First-principles data

layered perovskite Ta<sub>2</sub>SrK<sub>2</sub>O<sub>7</sub> was studied in r²SCAN, where its lattice constant a equals 3.979 Å, its lattice constant c equals 21.77 Å, its density equals 6.163 g/cm³, its mean distance to the nearest neighbour equals 2.143 Å, its shortest distance from K to its first shell of neighbours equals 2.723 Å and its longest distance from K to its first shell of neighbours equals 3.038 Å. Experiment gives it a = 3.977, c = 21.706 Å (Ruddlesden-Popper type).

GeF<sub>4</sub> in I-43m (at 2 GPa) was studied in HSE06+D3, where its lattice constant a equals 5.211 Å, its density equals 3.489 g/cm³, its mean distance to the nearest neighbour equals 1.688 Å, its shortest distance from Ge to its first shell of neighbours equals 1.688 Å, its longest distance from Ge to its first shell of neighbours equals 1.688 Å and its change in volume equals -13.84 %. Measurements on GeF4 (I-43m) at ambient pressure find a density of 3.148 g/cm³ (solid). Measurements on GeF4 (cubic, I-43m) at ambient pressure find a = 5.485 Å (213 K).

Within r2SCAN+D3(BJ), Pt<sub>3</sub>Se<sub>4</sub>Te<sub>2</sub> in P3m1 (+0.8% uniaxial strain along [11-20]) is found to have a lattice constant a of 3.851 Å, a lattice constant c of 15.28 Å, a density of 9.735 g/cm³, a mean distance to the nearest neighbour of 2.572 Å, a shortest distance from Se to its first shell of neighbours of 2.539 Å and a longest distance from Se to its first shell of neighbours of 2.573 Å.

Within r²SCAN, BaSnN2 in I-42d is found to have a lattice constant a of 6.135 Å, a lattice constant c of 7.884 Å, a density of 6.359 g/cm³, a mean distance to the nearest neighbour of 2.249 Å and a mean distance from Ba to its 4 nearest neighbours of 2.753 Å.

BiZn<sub>4</sub>CsAs<sub>2</sub> in P4/mmm (at 2 GPa) was studied in r²SCAN, where its lattice constant a equals 4.206 Å, its lattice constant c equals 10.89 Å, its density equals 6.494 g/cm³, its mean distance to the nearest neighbour equals 2.689 Å, its shortest distance from Cs to its first shell of neighbours equals 3.704 Å and its longest distance from Cs to its first shell of neighbours equals 4.206 Å.

Bi<sub>2</sub>Mg<sub>2</sub>Ca in P-3m1 (at 2 GPa) was studied in r²SCAN, where its lattice constant a equals 4.680 Å, its lattice constant c equals 7.565 Å, its density equals 5.863 g/cm³, its mean distance to the nearest neighbour equals 2.954 Å, its shortest distance from Ca to its first shell of neighbours equals 3.258 Å and its longest distance from Ca to its first shell of neighbours equals 3.258 Å. As measured, Bi2Mg2Ca (Al2CaSi2 type, P-3m1) at ambient pressure has a density of 5.8 g/cm³ (direct density measurement). As measured, Bi2Mg2Ca (P-3m1) at ambient pressure has a = 4.724, c = 7.651 Å (173 K, diffraction).

Within PBEsol, PdSe in P4<sub>2</sub>/mmc (at 1.5 GPa) is found to have a lattice constant a of 3.615 Å, a lattice constant c of 6.427 Å, a density of 7.333 g/cm³, a mean distance to the nearest neighbour of 2.418 Å, a shortest distance from Pd to its first shell of neighbours of 2.418 Å and a longest distance from Pd to its first shell of neighbours of 2.418 Å. As measured, PdSe (P42/m) at ambient pressure has a density of 7.8 g/cm³.

Within r²SCAN, ZnNiPtHf in F-43m is found to have a lattice constant a of 6.222 Å, a density of 13.72 g/cm³, a mean distance to the nearest neighbour of 2.694 Å, a shortest distance from Ni to its first shell of neighbours of 2.694 Å and a longest distance from Ni to its first shell of neighbours of 2.694 Å.

Within rVV10, Pb<sub>3</sub>SnF<sub>4</sub>Br<sub>4</sub> in Cm (-0.8% uniaxial strain along [010]) is found to have a lattice constant a of 12.24 Å, a lattice constant b of 8.942 Å, a lattice constant c of 6.627 Å, a density of 5.867 g/cm³, a mean distance to the nearest neighbour of 2.584 Å and a shortest distance from Sn to its first shell of neighbours of 2.224 Å.

Within r²SCAN, Al<sub>6</sub>Cu<sub>2</sub>RhPt<sub>3</sub> in I4mm (-2% biaxial strain in the (001) plane) is found to have a lattice constant a of 4.248 Å, a lattice constant c of 18.14 Å, a density of 9.914 g/cm³, a mean distance to the nearest neighbour of 2.569 Å, a shortest distance from Rh to its first shell of neighbours of 2.588 Å and a longest distance from Rh to its first shell of neighbours of 3.015 Å.

Sn<sub>3</sub>Te in P4/mmm was studied in r²SCAN, where its lattice constant a equals 4.380 Å, its lattice constant c equals 6.261 Å, its density equals 6.688 g/cm³ and its mean distance to the nearest neighbour equals 3.097 Å.

Pd<sub>2</sub>ZrCeSb<sub>2</sub> in C2/m (-3% uniaxial strain along [11-20]) was studied in PBEsol, where its lattice constant a equals 7.985 Å, its lattice constant b equals 4.419 Å, its lattice constant c equals 7.136 Å, its density equals 9.073 g/cm³, its mean distance to the nearest neighbour equals 2.772 Å and its shortest distance from Pd to its first shell of neighbours equals 2.651 Å.

Within r²SCAN, ScMnFe4 in F-43m is found to have a lattice constant a of 6.952 Å, a density of 6.390 g/cm³, a mean distance to the nearest neighbour of 2.598 Å and a mean distance from Fe to its 6 nearest neighbours of 2.458 Å.

RbGdS<sub>2</sub> in R-3m was studied in PBEsol, where its lattice constant a equals 4.065 Å, its lattice constant c equals 22.65 Å, its density equals 4.716 g/cm³, its mean distance to the nearest neighbour equals 2.899 Å and its mean distance from Rb to its 6 nearest neighbours equals 3.291 Å. Experiment gives RbGdS2 (R-3m) a = 4.098, c = 22.88 Å (α-NaFeO2 type, X-ray diffraction).

Within r²SCAN, Mg<sub>2</sub>Cd<sub>2</sub>S<sub>3</sub>Se in Pmm2 (at 3 GPa) is found to have a lattice constant a of 4.076 Å, a lattice constant b of 4.085 Å, a lattice constant c of 11.38 Å, a density of 3.933 g/cm³, a mean distance to the nearest neighbour of 2.454 Å and a shortest distance from Se to its first shell of neighbours of 2.513 Å.

Within r²SCAN, Ba2CuO3 in Immm (+0.5% uniaxial strain along [001]) is found to have a lattice constant a of 3.794 Å, a lattice constant b of 4.111 Å, a lattice constant c of 13.12 Å, a density of 6.269 g/cm³, a mean distance to the nearest neighbour of 2.198 Å and a shortest distance from Cu to its first shell of neighbours of 1.919 Å.

Within r²SCAN, InGa6As5Sb2 in Imm2 (-2% biaxial strain in the (001) plane) is found to have a lattice constant a of 4.060 Å, a lattice constant b of 4.068 Å, a lattice constant c of 41.76 Å, a density of 5.543 g/cm³, a mean distance to the nearest neighbour of 2.501 Å and a shortest distance from As to its first shell of neighbours of 2.460 Å.

Cu<sub>2</sub>Pd<sub>3</sub>Ge in Cmmm (-2% uniaxial strain along [010]) was studied in r²SCAN, where its lattice constant a equals 4.045 Å, its lattice constant b equals 11.57 Å, its lattice constant c equals 3.495 Å, its density equals 10.53 g/cm³, its mean distance to the nearest neighbour equals 2.588 Å and its shortest distance from Ge to its first shell of neighbours equals 2.569 Å.

CuAu-type InCuS<sub>2</sub> (-0.5% biaxial strain in the (001) plane) was studied in HSE06, where its lattice constant a equals 3.929 Å, its lattice constant c equals 5.559 Å, its density equals 4.693 g/cm³, its mean distance to the nearest neighbour equals 2.374 Å, its shortest distance from Cu to its first shell of neighbours equals 2.340 Å and its longest distance from Cu to its first shell of neighbours equals 2.340 Å. Measurements on unstrained InCuS2 (roquesite, chalcopyrite type, I-42d) find a density of 4.74 g/cm³ (from X-ray cell). Measurements on unstrained InCuS2 (P-4m2) find a = 3.932, c = 5.498 Å (single crystal, single-crystal X-ray diffraction).

HgZr<sub>5</sub> in P4/mmm was studied in r²SCAN, where its lattice constant a equals 3.196 Å, its lattice constant c equals 13.33 Å, its density equals 8.010 g/cm³ and its mean distance to the nearest neighbour equals 3.154 Å.

Within r²SCAN, RhInLi<sub>2</sub>O<sub>4</sub> in P2/m is found to have a lattice constant a of 5.187 Å, a lattice constant b of 3.117 Å, a lattice constant c of 5.305 Å, a density of 6.077 g/cm³, a mean distance to the nearest neighbour of 2.116 Å and a β of the conventional cell of 109.7 °.

Au2Ag3 in R-3m was studied in r²SCAN, where its lattice constant a equals 2.890 Å, its lattice constant c equals 35.96 Å, its density equals 13.75 g/cm³ and its mean distance to the nearest neighbour equals 2.890 Å.

Cu<sub>2</sub>Ni<sub>3</sub>Lu in P6/mmm was studied in r²SCAN, where its lattice constant a equals 4.849 Å, its lattice constant c equals 3.918 Å, its density equals 9.951 g/cm³, its mean distance to the nearest neighbour equals 2.473 Å and its mean distance from Lu to its 18 nearest neighbours equals 3.011 Å.

Within r²SCAN, Ga2Se2Te in I41md (+0.5% uniaxial strain along [001]) is found to have a lattice constant a of 7.336 Å, a lattice constant c of 10.88 Å, a density of 4.821 g/cm³, a mean distance to the nearest neighbour of 2.456 Å, a shortest distance from Se to its first shell of neighbours of 2.427 Å and a longest distance from Se to its first shell of neighbours of 2.475 Å. Experiment gives unstrained Ga2Se2Te (I41md) a = 7.261, c = 10.72 Å (diffraction).

Within PBEsol, K2NaLiS2 in P-4m2 is found to have a lattice constant a of 4.425 Å, a lattice constant c of 7.156 Å, a density of 2.041 g/cm³ and a mean distance to the nearest neighbour of 2.837 Å.

Co<sub>2</sub>IrTi<sub>3</sub> in P4/mmm was studied in PBEsol, where its lattice constant a equals 2.941 Å, its lattice constant c equals 9.255 Å, its density equals 9.411 g/cm³ and its mean distance to the nearest neighbour equals 2.564 Å.

Al<sub>2</sub>CuNi in Fm-3m was studied in r²SCAN, where its lattice constant a equals 5.809 Å, its density equals 5.970 g/cm³ and its mean distance to the nearest neighbour equals 2.515 Å.

Within r²SCAN, Sn<sub>2</sub>Pb<sub>3</sub>Se<sub>4</sub>Te in R3m is found to have a lattice constant a of 4.374 Å, a lattice constant c of 53.59 Å and a density of 7.309 g/cm³.

InHf<sub>2</sub>N in P6<sub>3</sub>/mmc (+3% biaxial strain in the (11-20) plane) was studied in r²SCAN, where its lattice constant a equals 3.295 Å, its lattice constant c equals 15.22 Å, its density equals 11.55 g/cm³, its mean distance to the nearest neighbour equals 2.474 Å, its shortest distance from Hf to its first shell of neighbours equals 2.247 Å and its longest distance from Hf to its first shell of neighbours equals 2.311 Å. In the lab, unstrained InHf2N (Cr2AlC type, P63/mmc) shows c = 14.74 Å.

Within r²SCAN, perovskite ScLaO<sub>3</sub> is found to have a lattice constant a of 5.796 Å, a lattice constant b of 8.097 Å, a lattice constant c of 5.678 Å, a density of 5.780 g/cm³, a mean distance to the nearest neighbour of 2.157 Å and a shortest distance from Sc to its first shell of neighbours of 2.097 Å. Measurements on it find a = 5.794, b = 8.095, c = 5.678 Å (295 K, on the paper's own axes) and a density of 5.786 g/cm³ (perovskite, from unit-cell volume).

Within r²SCAN, CaAg2 in C2/m is found to have a lattice constant a of 9.386 Å, a lattice constant b of 7.233 Å, a lattice constant c of 4.688 Å, a density of 6.155 g/cm³, a mean distance to the nearest neighbour of 2.902 Å and a mean distance from Ca to its 16 nearest neighbours of 3.444 Å.

In3AlAs4 in Pmm2 was studied in HSE06, where its lattice constant a equals 4.239 Å, its lattice constant b equals 8.487 Å, its lattice constant c equals 5.992 Å, its density equals 5.170 g/cm³, its mean distance to the nearest neighbour equals 2.552 Å and its mean distance from As to its 4 nearest neighbours equals 2.598 Å.